Gd8PbO13 (P2_1/m); r2SCAN meta-GGA (remark: the magnetic order is undecided); site magnetic moment (max.) 6.84 Bohr magnetons; magnetic polarization J 0.00 T; energy of the lowest non-ferromagnetic order relative to the ferromagnetic state -4.3 meV per magnetic atom
Ru2TiO6 (Cmmm); r2SCAN meta-GGA; site magnetic moment (max.) 0.89 Bohr magnetons; magnetic polarization J 0.00 T; absolute spin polarisation at the Fermi level 17 %
Ta2Fe2Ru3 (I4/mmm); r2SCAN meta-GGA; site magnetic moment (max.) 3.20 Bohr magnetons; magnetic polarization J 0.84 T; absolute spin polarisation at the Fermi level 12 %; energy of the lowest non-ferromagnetic order relative to the ferromagnetic state 15 meV per magnetic atom
Co7YbF16 (C2); r²SCAN+U (remark: the magnetic order is undecided); site magnetic moment (max.) 2.70 Bohr magnetons; magnetic polarization J 0.13 T; absolute spin polarisation at the Fermi level 100 %; energy of the lowest non-ferromagnetic order relative to the ferromagnetic state -10 meV per magnetic atom
V3YO6 (C2/m); r2SCAN meta-GGA; site magnetic moment (max.) 1.40 Bohr magnetons; magnetic polarization J 0.00 T; energy of the lowest non-ferromagnetic order relative to the ferromagnetic state -77 meV per magnetic atom
Mg5N3 (Cmcm); r²SCAN+rVV10 (remark: the magnetic order is undecided); site magnetic moment (max.) 0.11 Bohr magnetons; magnetic polarization J 0.08 T; absolute spin polarisation at the Fermi level 69 %
IrPtNi2O8 (Cmmm); r2SCAN meta-GGA; site magnetic moment (max.) 1.45 Bohr magnetons; magnetic polarization J 0.00 T; absolute spin polarisation at the Fermi level 0.00 %; energy of the lowest non-ferromagnetic order relative to the ferromagnetic state -20 meV per magnetic atom
Zr2C (P-3m1); r2SCAN meta-GGA; site magnetic moment (max.) 0.08 Bohr magnetons; magnetic polarization J 0.00 T; absolute spin polarisation at the Fermi level 0.00 %; energy of the lowest non-ferromagnetic order relative to the ferromagnetic state -13 meV per magnetic atom
La5Ge3 (P6_3/mcm); r2SCAN meta-GGA (remark: the magnetic order is undecided); site magnetic moment (max.) 0.14 Bohr magnetons; magnetic polarization J 0.06 T; absolute spin polarisation at the Fermi level 26 %
Al7Ge13Si4Te8 (P3m1); optB86b-vdW (remark: the magnetic order is undecided); site magnetic moment (max.) 0.15 Bohr magnetons; magnetic polarization J 0.01 T; absolute spin polarisation at the Fermi level 18 %
AlY2C (P6_3/mmc); r2SCAN meta-GGA (remark: the magnetic order is undecided); site magnetic moment (max.) 0.06 Bohr magnetons; magnetic polarization J 0.03 T; absolute spin polarisation at the Fermi level 68 %
tetragonal CrB (I41/amd); r2SCAN meta-GGA (remark: the magnetic order is undecided); site magnetic moment (max.) 0.45 Bohr magnetons; magnetic polarization J 0.00 T; absolute spin polarisation at the Fermi level 0.00 %; energy of the lowest non-ferromagnetic order relative to the ferromagnetic state -2 meV per magnetic atom
Fe9O10 (P-1); r²SCAN+U+rVV10; site magnetic moment (max.) 3.63 Bohr magnetons; magnetic polarization J 0.00 T; energy of the lowest non-ferromagnetic order relative to the ferromagnetic state -89 meV per magnetic atom [experiment: Fe0.9O (alloy, Fm-3m): saturation magnetisation 0.251 T (298 K, anomalous ferromagnetic-like off-stoichiometric sputtered film, antiferromagnetic in bulk, SQUID magnetometry)]
PtNi9 (P4/mmm); r2SCAN meta-GGA; site magnetic moment (max.) 0.87 Bohr magnetons; magnetic polarization J 0.74 T; absolute spin polarisation at the Fermi level 76 %; energy of the lowest non-ferromagnetic order relative to the ferromagnetic state 5 meV per magnetic atom
Ni2AlSe4 (R-3m); r²SCAN+rVV10; site magnetic moment (max.) 1.26 Bohr magnetons; magnetic polarization J 0.00 T
Mo5Ti15N19 (P4/m); r2SCAN meta-GGA; site magnetic moment (max.) 0.59 Bohr magnetons; magnetic polarization J 0.00 T; absolute spin polarisation at the Fermi level 0.00 %; energy of the lowest non-ferromagnetic order relative to the ferromagnetic state -26 meV per magnetic atom
ThMn12-type YFe12 (I4/mmm); r2SCAN meta-GGA; site magnetic moment (max.) 2.88 Bohr magnetons; magnetic polarization J 2.07 T; absolute spin polarisation at the Fermi level 57 %; energy of the lowest non-ferromagnetic order relative to the ferromagnetic state 192 meV per magnetic atom
NiTeO3 (Pbca); r²SCAN+U; site magnetic moment (max.) 1.68 Bohr magnetons; magnetic polarization J 0.00 T; energy of the lowest non-ferromagnetic order relative to the ferromagnetic state -11 meV per magnetic atom [experiment: NiTeO3 (Pnma): ordered moment 1.88 μB (for Ni, along b, 2.5 K, neutron powder diffraction)]
Ce4O5 (I4/m); r2SCAN meta-GGA; site magnetic moment (max.) 0.88 Bohr magnetons; magnetic polarization J 0.00 T; absolute spin polarisation at the Fermi level 0.00 %; energy of the lowest non-ferromagnetic order relative to the ferromagnetic state -8 meV per magnetic atom
V2CuO6 (Pbam); r²SCAN+U+rVV10; site magnetic moment (max.) 0.72 Bohr magnetons; magnetic polarization J 0.00 T; energy of the lowest non-ferromagnetic order relative to the ferromagnetic state -10 meV per magnetic atom [experiment: V2CuO6 (triclinic, P-1): ordered moment 0.7 μB (for Cu, 0 K, powder neutron diffraction with NMR extrapolation)]
NaSr4GdYAlB6O18 (P1); r2SCAN meta-GGA (remark: the magnetic order is undecided); site magnetic moment (max.) 6.88 Bohr magnetons
Sc4Fe3Co (P4/nmm); r2SCAN meta-GGA; site magnetic moment (max.) 2.74 Bohr magnetons; magnetic polarization J 0.46 T; absolute spin polarisation at the Fermi level 26 %; energy of the lowest non-ferromagnetic order relative to the ferromagnetic state 22 meV per magnetic atom
ZrPt2Ce8O20 (Cmmm); r2SCAN meta-GGA; site magnetic moment (max.) 0.12 Bohr magnetons; magnetic polarization J 0.02 T; absolute spin polarisation at the Fermi level 84 %; energy of the lowest non-ferromagnetic order relative to the ferromagnetic state 4.6 meV per magnetic atom
Co18Au20Ge3 (P3); r2SCAN meta-GGA (remark: the magnetic order is undecided); site magnetic moment (max.) 1.98 Bohr magnetons; magnetic polarization J 0.62 T; absolute spin polarisation at the Fermi level 49 %; energy of the lowest non-ferromagnetic order relative to the ferromagnetic state 0.0 meV per magnetic atom
Co3Mn5B32 (P2/m); r2SCAN meta-GGA (remark: the magnetic order is undecided); site magnetic moment (max.) 0.90 Bohr magnetons; magnetic polarization J 0.17 T; absolute spin polarisation at the Fermi level 46 %; energy of the lowest non-ferromagnetic order relative to the ferromagnetic state -4 meV per magnetic atom
Ba2Sc3Sn2O2 (I4/mmm); r2SCAN meta-GGA (remark: the magnetic order is undecided); site magnetic moment (max.) 0.34 Bohr magnetons; magnetic polarization J 0.06 T; absolute spin polarisation at the Fermi level 76 %; energy of the lowest non-ferromagnetic order relative to the ferromagnetic state 1 meV per magnetic atom
CuTiHf (P6_3/mmc); r2SCAN meta-GGA; site magnetic moment (max.) 0.65 Bohr magnetons; magnetic polarization J 0.33 T; absolute spin polarisation at the Fermi level 29 %; energy of the lowest non-ferromagnetic order relative to the ferromagnetic state 20 meV per magnetic atom
CoNi3As4 (Pmma); r2SCAN meta-GGA; site magnetic moment (max.) 0.37 Bohr magnetons; magnetic polarization J 0.00 T; absolute spin polarisation at the Fermi level 0.00 %; energy of the lowest non-ferromagnetic order relative to the ferromagnetic state -6 meV per magnetic atom
Cu8NiCo3 (P3m1); r2SCAN meta-GGA (remark: the magnetic order is undecided); site magnetic moment (max.) 1.98 Bohr magnetons; magnetic polarization J 0.53 T; absolute spin polarisation at the Fermi level 43 %; energy of the lowest non-ferromagnetic order relative to the ferromagnetic state 1 meV per magnetic atom
Al20Ru11Ni11Te2 (P-4m2); r2SCAN meta-GGA (remark: the magnetic order is undecided); site magnetic moment (max.) 0.27 Bohr magnetons; magnetic polarization J 0.00 T; absolute spin polarisation at the Fermi level 0.00 %; energy of the lowest non-ferromagnetic order relative to the ferromagnetic state 0.0 meV per magnetic atom
Cu6GdLa17O36 (Cm); r²SCAN+U (remark: the magnetic order is undecided); site magnetic moment (max.) 6.83 Bohr magnetons; magnetic polarization J 0.09 T; energy of the lowest non-ferromagnetic order relative to the ferromagnetic state 0.0 meV per magnetic atom
Bi4Ni3Mn2 (P4_2/m); r2SCAN meta-GGA; site magnetic moment (max.) 3.84 Bohr magnetons; magnetic polarization J 0.53 T; absolute spin polarisation at the Fermi level 34 %; energy of the lowest non-ferromagnetic order relative to the ferromagnetic state 16 meV per magnetic atom